* VSn2S3Se3 (Cm), sheet, 2 layers: PBE+D3(BJ) cleavage energy Ecl 0.40 J/m2
* orthorhombic Hf3CoRu2B3 (Amm2, orthorhombic): DFT-PBEsol density 12.44 g/cc, mean distance to the closest neighbouring atom 2.341 Å, lattice parameter a 3.191 Å, b-axis length 11.07 Å, c 6.267 Å, average distance from Ru to its 12 nearest neighbors 2.607 Å
* C15 LuFe2: DFT-PBEsol D(E) averaged from about 0.4 eV below to about 0.4 eV above EF 0.930 states/eV per atom, spin polarization near EF -4.86 %, largest local magnetic moment (spin contribution) 1.785 μB; vs experiment: ordered moment = 1.7 μB (for Fe, by neutron diffraction)
* monoclinic GaAlAs2 (P2/m, monoclinic), neutral Al vacancy (V(Al)), 32-atom cell, from the pure elements: SevenNet-0 (machine-learned potential) formation energy E_f 1.29 eV
* galena (PbS) (Fm-3m), (001) surface, 14.8 Å film: PW91 (remark: doubtful: it includes the strain energy of another functional's geometry) E_surf 0.22 J/m2
* triclinic SnGeS3Se (P1, triclinic): r2SCAN+D3(BJ) theoretical widest DOS gap near the Fermi level EF 2.333 eV, theoretical energy of the lowest unoccupied state relative to the highest occupied state 2.333 eV
* rhombohedral Hg3Zn2Se2Te3 (R3m, rhombohedral), (11-20) facet, 4.5 Å film: DFT-PBE ionization potential 5.36 eV
* rhombohedral La2Mg17 (R-3m, rhombohedral), Lu incorporated on the La sublattice (Lu(La)), 1 in 4: DFT-r2SCAN lattice parameter a 10.28 Å, c 15.23 Å, doped-site bond distance d_avg, averaged over the 19 nearest neighbours 3.746 Å, per-atom volume change ΔV/V0 -1.141 %
* monoclinic KO3Cl, Te incorporated on the Cl sublattice (Te(Cl)), 1 in 8: DFT-PBEsol substitution energy -0.88 eV
* BaNCSCl (P21/m), (010) surface, 9.1 Å film: MACE-MPA-0 (machine-learned potential) E_surf 0.30 J/m2
* cubic Mg3ZnSeS3 (Pm-3m, cubic): SevenNet-l3i5 (machine-learned potential) Hill shear modulus 37.92 GPa, Young's modulus (Voigt–Reuss–Hill average) 96.65 GPa, single-crystal elastic constant C11 113.6 GPa, single-crystal elastic constant C12 50.35 GPa, single-crystal elastic constant C44 42.80 GPa
* B11 TiAg (P4/nmm, tetragonal), (110) facet, 8.1 Å film: DFT-PBEsol work function φ 4.05 eV